Calculated properties

Within PBEsol, TaNbP4 [Cm] is found to have an atomic volume of 15.6 Å³/atom.

Zr3CN2 [C2/m] was studied in PET-OMAD-S (machine-learned potential), where its atomic volume equals 12.1 Å³/atom.

AgCuSnSe3 [Cm] (-1.5% uniaxial strain along [100]) was studied in PBEsol, where its atomic volume equals 24.7 Å³/atom.

Within SevenNet-l3i5 (machine-learned potential), AsGa2AlN4 [P-42m] is found to have an atomic volume of 12.2 Å³/atom.

NiPd [P-6m2] was studied in PBEsol, where its atomic volume equals 12.7 Å³/atom.

Within SevenNet-l3i5+D3(BJ) (machine-learned potential), B2NP [P-6m2] (at 1.5 GPa) is found to have an atomic volume of 11.2 Å³/atom.

Within PBEsol, In2Ga2Al3P7 [I-4m2] is found to have an atomic volume of 21.7 Å³/atom.

K2CdSe2O6 [R-3m] (-0.5% biaxial strain in the (0001) plane) was studied in PET-OMat-S (machine-learned potential), where its atomic volume equals 17.0 Å³/atom. In the lab, unstrained K2CdSe2O6 (R-3m) shows a volume of 16.14 Å³/atom (298 K, diffraction).

HgZnS2 [Cm] was studied in PBEsol+D3(BJ), where its atomic volume equals 21.8 Å³/atom.

B13C2 [R-3m] (-0.75% biaxial strain in the (10-10) plane) was studied in r2SCAN, where its atomic volume equals 7.3 Å³/atom.

AlGa5N6 [P-6m2] was studied in GFN1-xTB (tight binding) (remark: doubtful: it relaxed to a cell whose proportions differ from the given one's by over 8%), where its atomic volume equals 15.5 Å³/atom.

CaMnFeP2 [I-4m2] was studied in PBEsol, where its atomic volume equals 14.2 Å³/atom.

PbBF4I [F-43m] was studied in LAK, where its atomic volume equals 17.4 Å³/atom.

SrTiGeO5 [P21/c] (+2.4% biaxial strain in the (001) plane) was studied in PBEsol, where its atomic volume equals 13.1 Å³/atom. As measured, unstrained SrTiGeO5 (P21/c) has a volume of 12.75 Å³/atom (diffraction).

Ta4MoC5 [R-3m] (+1.5% biaxial strain in the (10-10) plane) was studied in CHGNet 0.3.0 (machine-learned potential), where its atomic volume equals 11.2 Å³/atom.

Within LDA, CaCu2Ge2 [I4/mmm] is found to have an atomic volume of 16.4 Å³/atom.

Within r2SCAN, Ga2Al3P5 [C2] is found to have an atomic volume of 20.4 Å³/atom.

RuNi [R-3m] (+3% biaxial strain in the (0001) plane) was studied in LAK, where its atomic volume equals 13.3 Å³/atom.

fluorite-type SnO2 [Fm-3m] was studied in LDA, where its atomic volume equals 10.6 Å³/atom. Experiment gives SnO2 (P42/mnm) a volume of 11.97 Å³/atom (diffraction).

Within GFN1-xTB (tight binding), Ti5Nb2N7 [C2/m] (C2/m order with 33% unlike pairs) is found to have an atomic volume of 8.6 Å³/atom.

Within MS2, w-InN is found to have an atomic volume of 15.5 Å³/atom. Measurements on it find a volume of 15.39 Å³/atom (diffraction).

Within PBEsol, K2Hg3Si2S8 [C2] is found to have an atomic volume of 25.0 Å³/atom.

CaMgCuS3 [P-6] (+1% uniaxial strain along [0001]) was studied in PBE, where its atomic volume equals 21.2 Å³/atom.

Within PBE, lacunar spinel V4GaS8 [F-43m] (-1.2% uniaxial strain along [001]) is found to have an atomic volume of 17.6 Å³/atom. Measurements on unstrained V4GaS8 (F-43m) find a volume of 17.34 Å³/atom (diffraction).

Within PBEsol, CdHg4SSe4 [Imm2] is found to have an atomic volume of 28.3 Å³/atom.

MgCo2O4 [Pmmn] was studied in PBE, where its atomic volume equals 9.8 Å³/atom.

Within PET-MAD-S 1.6 (machine-learned potential), Cs2TiGe3O9 [P63/m] is found to have an atomic volume of 15.7 Å³/atom. In the lab, it shows a volume of 15.46 Å³/atom (diffraction).

Within PBE, Si3Sb4 [P63/m] is found to have an atomic volume of 32.9 Å³/atom.

calcite-type VBO3 [R-3c] (no spin) was studied in PBE, where its atomic volume equals 9.0 Å³/atom. As measured, VBO3 (R-3c) has a volume of 8.64 Å³/atom (diffraction).

Within MACE-MPA-0 (machine-learned potential), GeSi3 [C2/m] is found to have an atomic volume of 21.1 Å³/atom.

In4AlN5 [R3m] was studied in PBEsol, where its atomic volume equals 14.5 Å³/atom.

SnSi3Ge4 [Amm2] (+2.4% uniaxial strain along [010]) was studied in GFN1-xTB (tight binding), where its atomic volume equals 24.3 Å³/atom.